At the PET-OMat-S (machine-learned potential) level, MgLa2SiO6 (space group R-3) shows a lowest zone-center optical phonon frequency (negative if imaginary) of 75.62 1/cm, an isotropic average of the lattice thermal conductivity tensor at 300 K of 3.449 W m⁻¹ K⁻¹, a lattice thermal conductivity perpendicular to the c axis at 300 K of 3.221 W m⁻¹ K⁻¹, a κL along the c axis at 300 K of 3.905 W m⁻¹ K⁻¹ and a Tr(κL)/3 at 300 K with zero isotopic mass variance of 3.472 W m⁻¹ K⁻¹.
At the Stillinger-Weber (force field) level, rhombohedral ordered Cd0.8Zn0.2S0.8Se0.2 (space group R3m, #160) (remark: without LO-TO splitting) shows a maximum zone-center phonon frequency (no LO-TO splitting) of 423 1/cm.
According to PET-OMat-S (machine-learned potential), Ba4LiZn (space group P4/mmm) has a shear modulus (VRH average) of 7.18 GPa, an aggregate Young's modulus Y (VRH) of 17.43 GPa, a single-crystal elastic constant C11 of 21.24 GPa, a single-crystal elastic constant C12 of 4.60 GPa, a single-crystal elastic constant C13 of 6.02 GPa and a single-crystal elastic constant C33 of 16.05 GPa.
At the HSE03 level, rhombohedral Cl6 Rb3 Y1 (space group R-3, #148) shows an average electron effective mass of 0.48 m_0.
At the EAM (force field) level, Co2Ni3Ag (space group P4/mmm) shows a single-crystal elastic constant C44 of 70.41 GPa, a Poisson's ratio from the Hill-averaged bulk and shear moduli of 0.340, a polycrystalline longitudinal sound velocity of 4.750 km/s, a polycrystalline shear wave velocity of 2.337 km/s and a Debye characteristic temperature from elastic data of 339.1 K.
According to r²SCAN+SOC, tetragonal Ba1 Cd1 Ga1 Ge2 (space group I-4m2, #119) has an enthalpy of formation of -0.4 eV/atom.
At the r2SCAN level, rhombohedral ordered ScTe0.5S0.5 (space group R3m, #160) shows an atomic volume of 21 Å^3/atom.
According to r²SCAN+rVV10, monoclinic O9 Pb1 Sn4 (space group C2, #5) has an atomic volume of 15 Å^3/atom.
According to r²SCAN+D3(BJ)-ATM, orthorhombic Ga1 La1 O1 Se2 (space group Pbcm, #57) has an enthalpy of formation of -2.1 eV/atom.
At the PBEsol level, trigonal Ti1 Zn2 (space group P-3m1, #164) (at the lattice parameters of ScZn2) shows a density of states within about 0.2 eV of the Fermi energy of 0.692 states/eV per atom, a Drude ħω_p (rms average over x, y and z) of 2.700 eV, an intraband plasma energy for polarisation parallel to the basal plane of 2.856 eV, a c-axis Drude plasma frequency of 2.357 eV, a direction-averaged ρλ of 18.74 10⁻¹⁶ Ω m² and a ρ0λ within the basal plane of 16.92 10⁻¹⁶ Ω m².
At the MACE-MPA-0 (machine-learned potential) level, monoclinic Cd2 Hg2 Mg2 S5 Te1 (space group C2, #5) (ε_[010] = +3%, uniaxial) shows a lowest zone-center optical phonon frequency (negative if imaginary) of 10.89 1/cm.
According to r2SCAN, Ga2S2Te (space group I41md) (+0.75% biaxial strain in the (110) plane) has a static relative permittivity of 8.
According to PBEsol, NiAs-type BaO (space group P63/mmc) (started as P63/mmc) has a lowest zone-center optical phonon frequency (negative if imaginary) of 81.06 1/cm, an isotropic average of the lattice thermal conductivity tensor at 300 K of 4.142 W m⁻¹ K⁻¹, a lattice thermal conductivity perpendicular to the c axis at 300 K of 3.842 W m⁻¹ K⁻¹, a κL along the c axis at 300 K of 4.740 W m⁻¹ K⁻¹ and a Tr(κL)/3 at 300 K with zero isotopic mass variance of 4.151 W m⁻¹ K⁻¹. Experimentally, BaO (Fm-3m) has a thermal conductivity of 2.3 W/(m K) (300 K) and a thermal conductivity of 3 W/(m K) (300 K, experimental value quoted from Landolt-Börnstein).
At the r2SCAN level, orthorhombic Al1 Cu3 (space group Pmmm, #47) shows an incompressibility of 149 GPa.
At the HSE06 level, NaSr2AcTe2Se2 (space group P2/m) shows a calculated band gap Eg of 2.1 eV.
According to SG4, ZrPdGa (space group P-6m2) (on the lattice of NbPdGa) has a Fermi velocity averaged over the Fermi surface of 5.474 10⁵ m/s.
At the HSE06 level, orthorhombic ordered K0.5Na0.5Mg0.25Zn0.75P (space group Fmm2, #42) (ε_[100] = +3%, uniaxial) shows a unit-cell parameter a of 8.573 Å, a b of 8.350 Å, a unit-cell parameter c of 14.82 Å, a ρ of 2.933 g/cm3, an average distance from each atom to its closest neighbor of 2.720 Å and a min. P–1NN distance of 2.462 Å.
At the GFN1-xTB (tight binding) level, B5N2P2As (space group Cm) shows an average electron effective mass of 0.58 m_0.
According to vdW-DF-C09, hexagonal Cu1 Pt1 Sr1 (space group P-6m2, #187) has an enthalpy of formation of -0.5 eV/atom.
At the PBEsol level, rhombohedral Bi1 Mg2 O6 Sb1 (space group R-3, #148) shows a hole eff. mass (directional harmonic avg.) of 2.206 m_0, a shear modulus (VRH average) of 77.80 GPa, an aggregate Young's modulus Y (VRH) of 198.3 GPa, a single-crystal elastic constant C11 of 260.2 GPa and a single-crystal elastic constant C12 of 99.25 GPa.
According to SevenNet-l3i5 (machine-learned potential), orthorhombic In3 Ni3 Rh3 Sc1 Y2 (space group Imm2, #44) has an incompressibility of 108 GPa.
At the LDA level, PbZn4S2Se3 (space group R3m) shows a calculated direct band gap of 0.939 eV.
At the r2SCAN level, CoS (space group F-43m) shows an enthalpy of formation of -0.3 eV/atom. Measurements on CoS (NiAs type, P63/mmc) find a formation enthalpy of -20 kcal/mol, or -0.434 eV/atom.
According to GAM, tetragonal Au1 Cs5 O2 Te1 (space group P4/mmm, #123) has an enthalpy of formation of -0.9 eV/atom.
At the HSE06 level, rhombohedral ordered In0.4Ga0.4Al0.2As (space group R3m, #160) shows a calculated band gap Eg of 0.7 eV.
At the HSEsol level, cubic As1 Cs1 K2 (space group Fm-3m, #225) (at the lattice parameters of CsK2Sb) shows a calculated direct band gap of 0.867 eV.
According to PBEsol, HgZn3Se2Te2 (space group P3m1) has a lowest zone-center optical phonon frequency (negative if imaginary) of 21.02 1/cm.
At the WC level, orthorhombic Al1 Lu1 O8 Ta2 (space group Cmmm, #65) shows an atomic volume of 11 Å^3/atom.
At the LDA level, CdGe2O2Br2 (space group C2/m) shows an atomic volume of 19 Å^3/atom.
At the PBEsol level, perovskite KTaO3 (under biaxial strain of +0.75% in the (110) plane) shows an elastic strain energy of 1.631 meV per atom and a ⟨σ∥⟩ (tension positive) of 2.957 GPa.
According to BEEF-vdW, SnSb2Te4 (space group R-3m) (-1.2% biaxial strain in the (0001) plane) (remark: without LO-TO splitting) has a maximum zone-center phonon frequency (no LO-TO splitting) of 161 1/cm. In the lab, unstrained SnSb2Te4 (rhombohedral septuple-layer, R-3m) shows a highest zone-centre phonon of 162.4 cm⁻¹ (single crystal, 300 K, Raman).
At the r2SCAN level, orthorhombic Mn1 V3 (space group Cmmm, #65) shows a density of states within about 0.2 eV of the Fermi energy of 0.920 states/eV per atom and a Fermi velocity averaged over the Fermi surface of 3.862 10⁵ m/s.